DFT results

DFT (PBEsol) predicts that SnSc$_2$SrO$_6$ (space group R32, No. 155) has an average volume per atom of 12.8 A^3/atom.
PW91 predicts that MoCr$_2$TiN$_4$ (space group Pmm2, No. 25) has a DOS near E$_F$ (about ±0.2 eV) of 0.466 states/eV per atom.
SevenNet-l3i5 (machine-learned potential) gives NbMoTe4 (space group Cm) (remark: doubtful: it includes the strain energy of another functional's geometry) a ΔE$_f$ of -0.34 eV atom⁻¹.
DFT (PBE) predicts that SnTiSr$_2$O$_6$ (space group P4mm, No. 99) (+0.75% biaxial strain in the (001) plane) has a hole effective mass (harmonic mean over directions) of 1.103 m0.
As measured, Fe6HfGe6 (P6/mmm) has an ordered moment of 1.9 μB (for Fe, at a low temperature, by neutron diffraction, on a powder). DFT-LDA predicts that Fe$_6$HfGe$_6$ (space group P6/mmm, No. 191) has a DOS near E$_F$ (about ±0.4 eV) of 1.017 states/eV per atom, a spin polarisation in the vicinity of the Fermi level of -37.26 % and a largest atomic spin magnetic moment of 1.369 Bohr magnetons.
When CoSe (P63/mmc) at ambient pressure is measured, the volume is 15.12 Å³/atom (diffraction). DFT (PBEsol) predicts that CoSe (space group P63/mmc) (at 3 GPa) has an average volume per atom of 13.7 A^3/atom.
DFT (PBE) gives Si3Ge5 (space group P-43m) an average volume per atom of 22.4 A^3/atom.
r2SCAN meta-GGA predicts that Sb2S2Te (space group I4/mmm) (at 4 GPa) (remark: doubtful) has a DOS near E$_F$ (about ±0.2 eV) of 0.098 states/eV per atom.